{"formula": "marcasite iron ditelluride", "sg": "#58", "lab value": "band gap = 0.92 eV (thermal gap)", "xc": "r2SCAN0", "computed electronic band gap [eV]": 0.00}
{"formula": "alpha-sodium antimony disulfide", "lab value": "optical gap = 1.73 eV (at room temperature, by diffuse reflectance, on a powder)", "xc": "r2SCAN0", "computed electronic band gap [eV]": 2.45}
{"formula": "bixbyite yttrium(III) oxide", "case": "structure from r2SCAN relaxation", "lab value": "band gap = 5.6 eV (approximate value)", "xc": "HSE06 with spin-orbit coupling", "computed electronic band gap [eV]": 5.65}
{"formula": "lithium trihydrogen selenite (Li(H2SeO3)(HSeO3))", "sg": "#7", "case": "structure from r2SCAN relaxation", "lab value": "optical gap = 4.9 eV (single crystal, 293 K, optical absorption edge)", "xc": "QSGW", "computed electronic band gap [eV]": 8.63}
{"formula": "gadolinium calcium oxoborate (Ca4GdO(BO3)3)", "sg": "#8", "xc": "r2SCANh", "computed electronic band gap [eV]": 5.94}
{"formula": "Pb5S2I6", "sg": "C2/m", "lab value": "optical gap = 2.0 eV (single crystal, 298 K, approximate value, reflectance)", "xc": "B3LYP", "remark": "it relaxed far from the starting structure", "computed electronic band gap [eV]": 2.98}
{"formula": "B1 lead(II) selenide", "case": "cell and ions relaxed in r2SCAN+rVV10", "lab value": "band gap = 0.27 eV (approximate)", "xc": "B3LYP", "computed electronic band gap [eV]": 1.21}
{"formula": "wurtzite-stannite Li2CdGeS4", "case": "structure from r2SCAN relaxation", "lab value": "band gap = 3.15 eV", "xc": "evGW0", "computed electronic band gap [eV]": 4.30}